DFT results

Formula	Space group	Method	Result	measured
Rb5CuO2(CO3)	Pmm2	r2SCAN shifted to the HSE06 gap	refractive index n (λ → ∞) 1.62; optical dielectric constant 2.61; refractive index n (λ = 589 nm) 1.66; optical birefringence (λ → ∞) 0.074; Δn at 589 nm 0.086; absorption threshold for vertical transitions at α = 1 μm⁻¹ 2.99 eV	-
ordered Ba1.5Ca0.5TiO4	P-3m1	r2SCAN + spin-orbit coupling	hole-band spin splitting 0.00 meV; valence-band linear Rashba/Dresselhaus spin-splitting coefficient 0.00 eV Å; spin splitting ΔCB 0.00 meV; conduction-band spin-splitting constant α 0.00 eV Å	-
Li6NBr3	P21/c	r2SCAN	mean atomic volume 17.7 Å³ per atom	Li6NBr3 (Fm-3m): volume = 17.59 Å³/atom (diffraction)
CaCu4Ga	Cmmm	r2SCAN	stiffness matrix element C44 39.5 GPa; stiffness matrix element C55 53.3 GPa; stiffness matrix element C66 39.5 GPa	-
RuCuAl2	Cmme	r2SCAN	free-carrier plasma frequency 3.23 eV; root mean square (RMS) electron velocity on the Fermi surface 3.19 ×10⁵ m/s; interconnect figure of merit ρλ 18.4 ×10⁻¹⁶ Ω m²; lowest plasma frequency ωp 2.93 eV; ωp,max 3.53 eV; ρλ product along the best axis 16.0 ×10⁻¹⁶ Ω m²	-
TlFeC3O4N	P213	r2SCAN	average Bader volume per Tl atom 32.1 Å3; average Bader volume per Fe atom 11.1 Å3; average Bader volume per C atom 11.5 Å3; average Bader volume per O atom 19.2 Å3; average Bader volume per N atom 12.4 Å3	-
Tl2CrU2S6	C2/m	r2SCAN+rVV10	heat of formation -1.22 eV/atom	-
thallium antimony telluride (TlSbTe2)	R-3m	r2SCAN+rVV10	band-gap shift per unit pressure -87.8 meV/GPa; computed volumetric deformation potential of the energy gap 3.07 eV; computed change in the smallest direct energy gap per unit volumetric strain 3.07 eV; bulk modulus (K) 35.0 GPa	-